DFT results

Ta2TiWC3 [R3m]; PET-OMat-S (machine-learned potential); volume: 11.9 Å³ per atom
orthorhombic NiCu$_{3}$ intermetallic [Pmmm, No. 47]; HSE06; volume: 11.5 Å³ per atom
tetragonal caesium azide; PET-MAD-S 1.6 (machine-learned potential); volume: 21.7 Å³ per atom
Hg2ZnSe3 [P3m1], at 4 GPa; CHGNet 0.3.0 (machine-learned potential) (remark: doubtful: it relaxed to a cell whose proportions differ from the given one's by over 8%); volume: 25.8 Å³ per atom
TiCuAl2 [Fm-3m]; PBEsol; volume: 14.4 Å³ per atom
hexagonal WRh$_{3}$ intermetallic [P6$_{3}$/mmc, No. 194]; BEEF-vdW; volume: 14.5 Å³ per atom [experimental value: volume = 14.00 Å³/atom (diffraction)]
AlB3Sb3As [Cm]; PET-OMat-S (machine-learned potential); volume: 19.7 Å³ per atom
monoclinic ordered Sn$_{0.5}$Si$_{2.5}$Pb [Cm, No. 8]; PBEsol; volume: 26.0 Å³ per atom
trigonal yttrium scandium indium nitride (YScInN$_{3}$) [P3m1, No. 156], biaxial ε$_{∥}$ = -2.25%, (10$\bar{1}$0) plane; SG4; volume: 12.2 Å³ per atom
orthorhombic AuNCO [Cmcm, No. 63]; r2SCAN+D3(BJ); volume: 15.1 Å³ per atom
AlN [Fm-3m]; r²SCAN; volume: 8.2 Å³ per atom [experimental value: AlN (P63mc): volume = 10.43 Å³/atom (diffraction)]
YTiB4 [Pmma], 2:2 superlattice; PET-OMat-S (machine-learned potential); volume: 10.3 Å³ per atom
LiAuO2 [Cmcm]; SevenNet-0 (machine-learned potential); volume: 12.5 Å³ per atom
rhombohedral Al$_{3}$B$_{2}$NAs$_{4}$ [R3m, No. 160]; HSE06; volume: 16.4 Å³ per atom
hexagonal ordered W$_{0.25}$Mo$_{0.75}$S$_{2}$ [P$\bar{6}$m2, No. 187]; r2SCAN+D3(BJ); volume: 17.9 Å³ per atom
cubic Hf$_{2}$MoAu intermetallic [Fm$\bar{3}$m, No. 225]; LDA; volume: 17.6 Å³ per atom
tetragonal VMnRu$_{2}$ intermetallic [P4/mmm, No. 123]; HSE06; volume: 13.5 Å³ per atom
GaAlP2 [P21/m]; PET-OMAD-S (machine-learned potential); volume: 20.5 Å³ per atom
trigonal CaBeAsH [P3m1, No. 156]; HSE06; volume: 14.5 Å³ per atom
orthorhombic SrAgAsO$_{4}$ [Cmcm, No. 63]; HSE06; volume: 15.3 Å³ per atom
triclinic silver bismuth sulfide (AgBi$_{3}$S$_{6}$) [P$\bar{1}$, No. 2], uniaxial strain ∥ [010]: +0.8%; optPBE-vdW; volume: 25.5 Å³ per atom
zinc-blende ZnS [F-43m]; LDA; volume: 18.4 Å³ per atom [experimental value: volume = 20.51 Å³/atom (diffraction)]
tetragonal silver copper thallium selenide (AgCuTl$_{2}$Se$_{4}$) [I$\bar{4}$2m, No. 121]; PBEsol; volume: 26.7 Å³ per atom
CoAl [P213]; OFR2; volume: 11.7 Å³ per atom